Task: estimate the DFT-r2SCAN result for Fe substituting for Ru (next to 1 Co, 4 Ru, 8 Si and 1 W) in WRu3CoSi5 [P4mm] (1 in 12).
Answer: lattice constant a 2.901 Å, lattice constant c 14.50 Å, mean distance from the doped site to its 14 nearest neighbours 2.648 Å and change in volume per atom -0.776 %

Task: estimate the DFT-r2SCAN result for a Mn-on-Ti substitution in Ru1 Ta1 Ti1 W1 [P4mm] (1-in-8 replacement).
Answer: lattice constant a 3.145 Å, lattice constant c 6.333 Å, mean distance from the doped site to its 8 nearest neighbours 2.711 Å and change in volume per atom -0.450 %

Task: estimate the DFT-r2SCAN result for Sb substituting for Si in SrCu2SiS4 [I-42m] (1 in 4).
Answer: lattice constant a 6.204 Å, lattice constant c 8.523 Å, mean distance from the doped site to its 4 nearest neighbours 2.488 Å and change in volume per atom 3.764 %

Task: estimate the r2SCAN+D3(BJ) result for Sc substituting for Zr in ZrTeSe4 [P2/m] (1 in 4).
Answer: lattice constant a 6.094 Å, lattice constant b 3.833 Å, lattice constant c 6.800 Å, mean distance from the doped site to its 6 nearest neighbours 2.718 Å and change in volume per atom -1.343 %

Task: estimate the DFT-PBEsol result for a Br-on-Se substitution (site 2 of 4) in Ge8 S3 Se4 Te1 [Cm] (1-in-12 replacement).
Answer: lattice constant a 6.791 Å, lattice constant b 3.876 Å, lattice constant c 26.26 Å, mean distance from the doped site to its 6 nearest neighbours 2.975 Å and change in volume per atom 0.705 %

Task: estimate the DFT-PBEsol result for a (10-10) film of Ta2NbP3 (about 10 Å thick ({11-20} on the underlying hexagonal axes)).
Answer: lattice constant a 5.689 Å, lattice constant b 9.958 Å, mean distance to the nearest neighbour 2.480 Å and height between the outermost atoms 8.282 Å

Task: estimate the DFT-r2SCAN result for a Ru-on-Fe substitution in Fe1 Zr3 [Cmcm] (1-in-6 replacement).
Answer: lattice constant a 3.269 Å, lattice constant b 10.94 Å, lattice constant c 9.003 Å, mean distance from the doped site to its 6 nearest neighbours 2.656 Å and change in volume per atom 0.932 %

Task: estimate the r2SCAN+rVV10 result for a Zr-on-Ta substitution (site 1 of 2) in 6R-TaSe2 (1-in-8 replacement).
Answer: lattice constant a 3.501 Å, lattice constant c 37.96 Å, mean distance from the doped site to its 6 nearest neighbours 2.650 Å and change in volume per atom 1.733 %

Q: What does DFT-PBEsol give for a Pb-on-Pd substitution (next to 4 Co, 4 Fe and 4 Pd) in Co2 Fe2 Ni1 Pd3 [P2/m] (1-in-12 replacement)?
A: The lattice constant a is 4.547 Å, the lattice constant b is 2.613 Å, the lattice constant c is 8.642 Å, the mean distance from the doped site to its 12 nearest neighbours is 2.727 Å and the change in volume per atom is 1.901 %.

Q: What does DFT-r2SCAN give for a Zn-on-Ga substitution (next to 4 Cu, 9 Ga and 1 Sc) in Cu5 Ga7 Sc1 [Cm] (1-in-14 replacement)?
A: The lattice constant a is 9.868 Å, the lattice constant b is 8.567 Å, the lattice constant c is 5.126 Å, the mean distance from the doped site to its 14 nearest neighbours is 2.849 Å and the change in volume per atom is -0.617 %.

As measured, CrSi2 (P6222) has a = 4.42 Å (γ hP9).
Task: estimate the DFT-r2SCAN result for C40 CrSi2.
Answer: lattice constant a 4.366 Å and lattice constant c 6.316 Å

Q: What does DFT-r2SCAN give for a F-on-O substitution (6-fold site) in Bi1 Li3 O4 [P2/c] (6.25% F doping)?
A: The lattice constant a is 5.227 Å, the lattice constant b is 6.280 Å, the lattice constant c is 5.323 Å, the mean distance from the doped site to its 6 nearest neighbours is 2.221 Å and the change in volume per atom is 1.803 %.

Q: What does DFT-r2SCAN give for a Ga-on-Sn substitution in Ca1 O3 Sn1 [R-3] (25% Ga doping)?
A: The lattice constant a is 5.450 Å, the lattice constant c is 15.27 Å, the mean distance from the doped site to its 6 nearest neighbours is 2.026 Å and the change in volume per atom is -2.093 %.

Task: estimate the DFT-r2SCAN result for an Ag-on-Au substitution (next to 6 Au and 4 Pt) in Au8 Ca1 Pt4 [C2/m] (1-in-16 replacement).
Answer: lattice constant a 10.80 Å, lattice constant b 9.268 Å, lattice constant c 5.580 Å, mean distance from the doped site to its 10 nearest neighbours 2.855 Å and change in volume per atom -0.020 %

Q: What does DFT-PBEsol give for a S-on-I substitution (site 2 of 2) in Eu1 I4 La1 [C2/c] (1-in-16 replacement)?
A: The lattice constant a is 9.959 Å, the lattice constant b is 14.46 Å, the lattice constant c is 7.354 Å, the mean distance from the doped site to its 4 nearest neighbours is 2.860 Å and the change in volume per atom is -1.858 %.

Q: What does DFT-PBEsol give for Ge1 Mn2 Rh3 [P-3m1]?
A: The lattice constant a is 4.234 Å, the lattice constant c is 5.199 Å, the density is 10.11 g/cm³, the mean distance to the nearest neighbour is 2.585 Å and the shortest distance between two atoms is 2.584 Å.

Q: What does DFT-r2SCAN give for a Ta-on-Ti substitution in Si2 Ti1 [P3212] (1-in-9 replacement)?
A: The lattice constant a is 4.716 Å, the lattice constant c is 6.557 Å, the mean distance from the doped site to its 10 nearest neighbours is 2.686 Å and the change in volume per atom is 0.336 %.

As measured, In3Te4 (R-3m) has a = 4.27, c = 40.9 Å (hR7).
Q: What does r2SCAN+D3(BJ) give for In3Te4 [R-3m]?
A: The lattice constant a is 4.284 Å and the lattice constant c is 40.86 Å.

Task: estimate the DFT-r2SCAN result for Pb1 Zr1 [Pnma].
Answer: lattice constant a 7.632 Å, lattice constant b 4.452 Å, lattice constant c 5.786 Å, density 10.08 g/cm³, mean distance to the nearest neighbour 2.967 Å and mean distance from Zr to its 5 nearest neighbours 2.992 Å

Q: What does DFT-r2SCAN give for a Cd-on-Rh substitution in Nb3 Rh1 [Pm-3n] (25% Cd doping)?
A: The lattice constant a is 5.177 Å, the mean distance from the doped site to its 12 nearest neighbours is 2.942 Å and the change in volume per atom is 1.834 %.

Q: What does r2SCAN+rVV10 give for TiClI2 [Ama2] (remark: doubtful: the cell's symmetry or starting geometry may have kept it from a lower structure)?
A: The lattice constant a is 6.392 Å, the lattice constant b is 6.991 Å and the lattice constant c is 11.92 Å.

Task: estimate the DFT-r2SCAN result for Ba2 Ca1 Cu2 O6 Zn1 [P4/mmm].
Answer: lattice constant a 3.856 Å and lattice constant c 12.48 Å

Measurements on SrSi7P10 (P1) find a = 6.152, b = 8.042, c = 8.137 Å (single crystal, single-crystal X-ray diffraction, on the paper's own axes).
Q: What does DFT-r2SCAN give for SrSi7P10 [P1]?
A: The lattice constant a is 6.184 Å, the lattice constant b is 8.093 Å and the lattice constant c is 8.196 Å.

Task: estimate the DFT-r2SCAN result for a Cd-on-Au substitution (14-fold site) in Au4 In2 La1 Sc1 [R-3m] (1-in-16 replacement).
Answer: lattice constant a 4.829 Å, lattice constant c 25.60 Å, mean distance from the doped site to its 14 nearest neighbours 3.157 Å and change in volume per atom 0.547 %

Task: estimate the DFT-r2SCAN result for La2 Ru1 Si1 [R3m].
Answer: lattice constant a 4.216 Å, lattice constant c 23.34 Å, density 5.644 g/cm³, mean distance to the nearest neighbour 2.761 Å and shortest distance between two atoms 2.434 Å

Q: What does DFT-r2SCAN give for Al substituting for Si in YAu2Si2 [I4/mmm] (1 in 10)?
A: The lattice constant a is 4.260 Å, the lattice constant c is 10.19 Å, the mean distance from the doped site to its 5 nearest neighbours is 2.518 Å and the change in volume per atom is 0.543 %.

Task: estimate the rev-vdW-DF2 result for F8 Ge2 Zr1 [C2/m].
Answer: lattice constant a 9.597 Å, lattice constant b 7.365 Å, lattice constant c 5.114 Å, density 3.719 g/cm³, mean distance to the nearest neighbour 1.980 Å and β of the conventional cell 106.3 °

Task: estimate the r2SCAN+rVV10 result for an As-on-Te substitution in Pd1 Te1 [R-3m] (1-in-14 replacement).
Answer: lattice constant a 3.992 Å, lattice constant c 19.42 Å, mean distance from the doped site to its 3 nearest neighbours 2.440 Å and change in volume per atom -1.365 %

Q: What does DFT-r2SCAN give for Co1 F1 Li1 O4 S1 [P-1]?
A: The lattice constant a is 5.160 Å, the lattice constant b is 5.412 Å and the lattice constant c is 7.196 Å.

Q: What does r2SCAN+D3(BJ) give for a Na-on-Ge substitution in orthorhombic CuGeO3 (1-in-6 replacement) (remark: not the ground state)?
A: The lattice constant a is 8.042 Å, the lattice constant b is 2.953 Å, the lattice constant c is 4.765 Å, the mean distance from the doped site to its 4 nearest neighbours is 2.122 Å and the change in volume per atom is -3.611 %.

Q: What does DFT-r2SCAN give for Al2 Cu5 V1 [Pmmm]?
A: The lattice constant a is 4.138 Å, the lattice constant b is 4.138 Å and the lattice constant c is 5.891 Å.

When Fe3PO7 (R3m) is measured, a = 8.006, c = 6.863 Å (rhombohedral, hexagonal setting, 300 K, powder X-ray diffraction).
Q: What does DFT-r2SCAN give for grattarolaite (Fe3PO7) [R3m] (remark: not the ground state)?
A: The lattice constant a is 8.043 Å and the lattice constant c is 6.903 Å.